chalcopyrite CuBS2
functional: HSE06
calculated smallest direct gap: 2.786 eV
expt.: band gap 3.61 eV (powder, UV-Vis diffuse reflectance)

ErPdSb [F-43m]
functional: WC
largest atomic spin magnetic moment: 2.643 Bohr magnetons

Hf4PtPd [P4/mmm], +2.4% uniaxial strain along [001]
functional: rev-vdW-DF2
mean atomic volume: 19.4 Å3/atom

Hg3As2I2 [C2/m], at 3 GPa
functional: vdW-DF2
mean atomic volume: 33.0 Å3/atom

Fe2AlSi [P4/mmm], -2.4% biaxial strain in the (100) plane
functional: MACE-MPA-0 (machine-learned potential)
mean atomic volume: 10.6 Å3/atom

In2AlAs2P [Cm]
functional: r2SCAN
directional harmonic mean hole mass ⟨1/mh*⟩⁻¹: 0.180 m₀

Mg3HgS4 [P-43m]
functional: MACE-MPA-0 (machine-learned potential)
lowest Γ-point phonon frequency excluding acoustic modes (imaginary reported as negative): 58.46 cm^-1

L21 YPd2Sn
functional: PET-OMAD-S (machine-learned potential)
remark: without LO-TO splitting
highest optical phonon frequency at Γ: 174 cm^-1

Ti6HfNb2In3 [Cmmm], +2.4% biaxial strain in the (001) plane
functional: PBEsol
mean atomic volume: 18.5 Å3/atom

Hf3ZrGe4Sb4 [I4mm], at 2 GPa
functional: PET-OMat-S (machine-learned potential)
remark: without LO-TO splitting
highest optical phonon frequency at Γ: 217 cm^-1

Y3PdAg2 [P4/mmm], on the lattice of Sc3PdAg2
functional: r²SCAN+SOC
electronic density of states near the Fermi level (within about 0.2 eV): 0.635 states/eV per atom

Mg2SSe [I-42d], -1% biaxial strain in the (001) plane
functional: r2SCAN
lowest Γ-point phonon frequency excluding acoustic modes (imaginary reported as negative): 95.02 cm^-1
lattice thermal conductivity at room temperature, averaged over x, y and z: 14.17 W/(m K)
κL (⊥ c, 300 K): 14.04 W/(m K)
lattice thermal conductivity κL along c at room temperature: 14.44 W/(m K)
average lattice thermal conductivity of the isotopically pure crystal at room temperature: 14.92 W/(m K)

MgCdZn2Se2S2 [C2], -2.25% biaxial strain in the (001) plane, other dimensions held
functional: r2SCAN
lowest Γ-point phonon frequency excluding acoustic modes (imaginary reported as negative): 62.12 cm^-1

YSc2InN4 [I-4m2], -1.6% biaxial strain in the (001) plane
functional: optB88-vdW
calculated smallest direct gap: 0.749 eV

Ta5Cu [C2/m]
functional: PET-OMat-S (machine-learned potential)
remark: without LO-TO splitting
highest optical phonon frequency at Γ: 172 cm^-1

HfZrSe2Te2 [P-3m1], -1% biaxial strain in the (0001) plane
functional: r²SCAN+D3(BJ)
electronic density of states near the Fermi level (within about 0.2 eV): 0.215 states/eV per atom
energy relative to the unstrained structure: 2.078 meV/atom
average of the two in-plane principal stresses (tension taken as positive): -1.216 GPa

CuAu2In4 [R-3m]
functional: PET-OMat-S (machine-learned potential)
mean atomic volume: 22.9 Å3/atom

Ga3AlSb2P2 [Cmm2]
functional: MS1
directional harmonic mean hole mass ⟨1/mh*⟩⁻¹: 0.148 m₀

CaNiCN [P4/nmm]
functional: r2SCAN
phonon-limited in-plane resistivity ρab at room temperature: 41.43 uOhm cm
phonon-limited electrical resistivity ρc at room temperature: 62.67 uOhm cm
electron-phonon coupling parameter: 0.452
electron MFP at room temperature: 4.297 nm

Ge2BiNbO6 [R3]
functional: vdW-DF-C09
calculated smallest direct gap: 2.142 eV

WTi3C4 [Amm2]
functional: r²SCAN+SOC
electronic density of states near the Fermi level (within about 0.2 eV): 0.401 states/eV per atom

WNbSi4 [P4/nmm]
functional: r²SCAN+SOC
mean atomic volume: 14.0 Å3/atom

Pt3Rh [P-6m2]
functional: r2SCAN
mean atomic volume: 15.0 Å3/atom

Fr2AsCl5 [I4mm], +1.5% biaxial strain in the (001) plane
functional: HSE06
calculated smallest direct gap: 4.388 eV